Crystal	Space group	System	Functional	Remark	Average volume per atom [Å3/atom]	expt.
MgI2	P42/nmc	-	r2SCAN+D3(BJ)	-	40	MgI2 (P-3m1): volume 34.18 Å³/atom (150 K, diffraction)
hexagonal Mg<sub>2</sub>Ni	-	-0.5% isotropic strain within the (11-20) plane	EAM (force field)	doubtful: it relaxed to a cell whose proportions differ from the given one's by over 8%	19	unstrained Mg2Ni (P6222): volume 17.25 Å³/atom (diffraction)
trigonal InGaAlP<sub>3</sub> (indium gallium aluminum phosphide)	P3m1, #156	-	PBE+D3(BJ)	-	22	-
TiTa	Cmmm	-1.6% uniaxial strain along [100]	PET-OMAD-S (machine-learned potential)	-	17	-
trigonal InGaPAs	P3m1, #156	-	PBE	-	25	-
theta-Al<sub>2</sub>O<sub>3</sub>	-	-2.4% [001] uniaxial strain	PBEsol	-	9	unstrained Al2O3 (C2/m): volume 9.37 Å³/atom (diffraction)
orthorhombic PtNi<sub>3</sub>Si<sub>4</sub> (platinum nickel silicide)	Cmmm, #65	-	PBEsol	-	12	-
monoclinic La<sub>2</sub>GaAlS<sub>6</sub> (lanthanum gallium aluminum sulfide)	C2/m, #12	-	PBE	-	21	-